DFT results

According to PBEsol, orthorhombic NiB (No. 62) has a mean atomic volume of 7.9 Å³/atom. As measured, NiB (Cmcm) has a volume of 8.02 Å³/atom (diffraction).
According to rev-vdW-DF2, triclinic Sr₂Pb₄O₄BrCl₃ (No. 1) has a mean atomic volume of 24.7 Å³/atom.
According to PBEsol, tetragonal TaMoO₄ (No. 109) has a mean atomic volume of 11.3 Å³/atom.
At the rVV10 level, Hf2TiS2Se4 (C2/m) shows a mean atomic volume of 23.8 Å³/atom.
According to PBEsol, rhombohedral YRh₄Ga₂Al (No. 166) has a mean atomic volume of 14.8 Å³/atom.
At the r2SCAN level, rhombohedral Ca₄Ag₂AuBi (No. 166) shows a mean atomic volume of 26.0 Å³/atom.
According to r2SCAN, NaGe6 (Cmcm) has a mean atomic volume of 22.3 Å³/atom.
At the PBEsol level, rhombohedral Ti₃AlC (No. 166) shows a mean atomic volume of 14.2 Å³/atom.